Q: What does r2SCAN+rVV10 give for NiTe2 (nickel ditelluride) (space group #205)?
A: The calculated Eg is 0.00 eV.
As measured, NiTe2 (P-3m1) has a band gap of 0 eV (a metal, no gap).

Q: What does r2SCAN+rVV10 give for the palladium titanium fluoride PdTiF8 (space group #5)?
A: The density ρ is 4.21 g cm⁻³, the E_hull (compound itself excluded from the hull) is 6 meV/atom and the energy of cohesion is 4.16 eV/atom.

Task: estimate the GW (G₀W₀@HSE06) result for the potassium sodium oxide KNaO (space group #63).
Answer: calculated Eg 4.13 eV

Task: estimate the a fit to the RPA's screening (on r2SCAN's bands) result for NaZnP (space group P4/nmm).
Answer: range-separation parameter 1.19 Å⁻¹

Task: estimate the r2SCAN result for the copper protactinium oxide CuPa2O6 (space group #71).
Answer: formation energy from the elements -3.08 eV/atom

Task: estimate the r2SCAN result for OsBeGe (space group I4mm).
Answer: volume per atom 12.1 Å³/atom

Q: What does r2SCAN give for the calcium iron palladium oxide CaFe2PdO6 (space group #15)?
A: The calculated Eg is 1.09 eV.

Q: What does PBE give for MnNi2Cu (space group I4/mmm)?
A: The formation energy from the elements is -0.04 eV/atom.

Q: What does r2SCAN give for SmMg3Rh2Hg2 intermetallic (space group #123)?
A: The volume per atom is 19.0 Å³/atom.

Q: What does r2SCAN give for the hafnium tantalum nitride HfTaN3 (space group #148)?
A: The density ρ is 11.07 g cm⁻³, the E_hull (compound itself excluded from the hull) is 43 meV/atom and the energy of cohesion is 7.25 eV/atom.

Q: What does r2SCAN+rVV10 give for perovskite lanthanum vanadite (space group #62)?
A: The maximum on-site magnetic moment is 1.44 Bohr magnetons, the μ0M is 0.00 T and the magnetic energy difference ΔE = E_other − EFM (lowest-energy other order) is -42 meV per magnetic atom.
Measurements on it find an ordered moment of 1.2 μB (for V).

Q: What does r2SCAN give for GdAu2 intermetallic (space group #139)?
A: The density ρ is 14.23 g cm⁻³, the E_hull (compound itself excluded from the hull) is -65 meV/atom, the energy of cohesion is 4.47 eV/atom and the N(EF) is 0.40 per eV per atom.

Q: What does HSE06 give for LiPbF3 (space group P4mm)?
A: The calculated minimum direct band gap is 5.45 eV.

Task: estimate the r2SCAN result for Eu2H3Cl (space group P-3m1).
Answer: volume per atom 15.8 Å³/atom

Q: What does r2SCAN+U give for the manganese rhenium chloride MnReCl6 (space group #146)?
A: The volume per atom is 25.8 Å³/atom.

Task: estimate the r2SCAN result for TcCl2F2 (space group #113).
Answer: maximum on-site magnetic moment 1.64 Bohr magnetons, μ0M 0.00 T and magnetic energy difference ΔE = E_other − EFM (lowest-energy other order) -55 meV per magnetic atom

Q: What does r2SCAN give for Li2SrSiO4 (lithium strontium orthosilicate) (space group #121)?
A: The volume per atom is 11.1 Å³/atom.

Task: estimate the r2SCAN+U, at 300 K with vibrations result for NiMn(HF2)2F2 (space group #14).
Answer: atomic volume at room temperature with phonon contributions (r2SCAN+U) 11.86 Å³/atom

Task: estimate the r2SCAN+rVV10 result for Rb2ScSbS4 (space group #166).
Answer: volume per atom 25.5 Å³/atom

Task: estimate the HSE06 result for HgZn(SCN)4 (space group I-4).
Answer: calculated minimum direct band gap 3.94 eV

Q: What does r2SCAN+U+rVV10 give for MnBr2 (manganese(II) bromide) (space group #166)?
A: The density ρ is 4.41 g cm⁻³.
As measured, MnBr2 (P-3m1) has a density of 4.385 g/cm³ (298 K, specific gravity 25/4 C).

Q: What does r2SCAN give for LiCuVO4 (lithium copper vanadate) (space group #74)?
A: The calculated minimum direct band gap is 1.12 eV.
In experiments on LiCuVO4 (Imma), the optical gap is 2.15 eV (single crystal, along b, ellipsometry on cooling).

Task: estimate the r2SCAN result for BaMgMnBi2 intermetallic (space group #62).
Answer: volume per atom 32.2 Å³/atom

Q: What does r2SCAN give for K2LaS4Br (space group #122)?
A: The formation energy from the elements is -1.54 eV/atom.